Crystal & Space group & Functional & ε$_∞$ (r2SCAN) & measured \\
\hline
KTaO3 & Pm-3m & r2SCAN & 4.91 & electronic permittivity 4.3 (single crystal, infrared reflectivity) \\
K6CdTe4 & P63mc & r2SCAN & 3.95 & - \\
wurtzite-stannite Cu$_2$HgSiS$_4$ & - & r2SCAN & 8.07 & - \\
wurtz-stannite Li$_2$CdGeS$_4$ & - & r2SCAN & 4.54 & - \\
2H-WSe2 & P63/mmc & r2SCAN & 11.71 & - \\
SrWN$_3$ & C2/m, No. 12 & r2SCAN & 6.76 & - \\
In4AsP3 & Amm2 & r2SCAN & 10.41 & - \\
Sc2TiO5 & Amm2 & r2SCAN & 4.40 & - \\
MgGaAlTe$_4$ & I$\bar{4}$, No. 82 & r2SCAN & 6.93 & - \\
Ag$_2$CdSiTeS$_3$ & Cm, No. 8 & r2SCAN & 6.75 & - \\
MgZnTeSe & R3m & r2SCAN & 5.83 & - \\
AlSiCN & P3m1, No. 156 & r2SCAN & 5.36 & - \\
L21 Fe$_2$TiSi & - & r2SCAN & 25.47 & - \\
rock-salt BaO & Fm-3m & r2SCAN & 3.88 & electronic permittivity 4 (square of refractive index) \\
TaNbO4 & C2/m & r2SCAN & 7.88 & - \\
Ba$_2$ZnTeO$_6$ & Fm$\bar{3}$m, No. 225 & r2SCAN & 4.28 & - \\